{"formula": "orthorhombic Pb3Zr2HfO9", "sg": "Amm2, #38", "xc": "PBE", "electron band mass [m_0]": 0.35}
{"formula": "tetragonal Mo", "sg": "I4/mmm, #139", "xc": "PET-OMat-S (machine-learned potential)", "cell volume per atom [Å³ per atom]": 16.1, "experiment": "Mo (Im-3m): volume = 15.58 Å³/atom (diffraction)"}
{"formula": "CuF2", "case": "isolated sheet, -1.2% in-plane biaxial strain", "xc": "r²SCAN", "IP [eV]": 7.95}
{"formula": "Li2TiMoO6", "sg": "R3", "case": "+1.5% biaxial strain in the (11-20) plane", "xc": "PET-OMAD-S+D3(BJ) (machine-learned potential)", "E_strained − E_unstrained [meV per atom]": 3.327, "half-trace of the in-plane stress tensor (compression negative) [GPa]": 3.532}
{"formula": "rhombohedral ordered In0.4Al0.6Sb0.4As0.6", "sg": "R3m, #160", "xc": "MACE-MPA-0 (machine-learned potential)", "G_H [GPa]": 22.46, "VRH-averaged elastic modulus E [GPa]": 59.10, "elastic tensor component C11 [GPa]": 86.22, "elastic tensor component C12 [GPa]": 35.52, "elastic tensor component C13 [GPa]": 33.76, "elastic tensor component C33 [GPa]": 103.0}
{"formula": "trigonal TaVN2", "sg": "P3m1, #156", "xc": "PW91", "remark": "doubtful: it includes the strain energy of another functional's geometry", "heat of formation [eV/atom]": -0.81}
{"formula": "hexagonal diamond Si", "sg": "P63/mmc", "case": "+0.5% uniaxial strain along [1-100]", "xc": "SCC-DFTB (tight binding)", "calculated VBM–CBM gap [eV]": 1.22, "experiment": "unstrained Si (4-layer polytype, P63/mmc): band gap = 1.2 eV (optical transmission)"}
{"formula": "trigonal ordered MoNbS3.5Se0.5", "sg": "P3m1, #156", "xc": "PBE+D3(BJ)", "heat of formation [eV/atom]": -1.04}
{"formula": "rhombohedral double perovskite Ba2BiSbO6", "xc": "HSE06@PBE", "calculated minimum direct band gap [eV]": 4.103}
{"formula": "BaCaMn2O6", "sg": "P4/mmm", "case": "+1.5% biaxial strain in the (001) plane", "xc": "PET-OMat-S (machine-learned potential)", "remark": "not the ground state", "E_strained − E_unstrained [meV per atom]": 3.783, "half-trace of the in-plane stress tensor (compression negative) [GPa]": 3.288}
{"formula": "CdI2-type NiTe2", "case": "-0.75% (10-10) biaxial strain", "xc": "PBE+D3(BJ)", "cell volume per atom [Å³ per atom]": 21.6, "experiment": "unstrained NiTe2 (P-3m1): volume = 22.94 Å³/atom (diffraction)"}
{"formula": "monoclinic ordered CuIn0.5Al0.5O2", "sg": "C2/m, #12", "case": "uniaxial strain ε = -0.5% along [100]", "xc": "PBEsol", "remark": "doubtful", "harmonic average of the effective mass of holes over crystal directions [m_0]": 2.981, "uniaxial tensile stress (negative in compression) [GPa]": -1.780}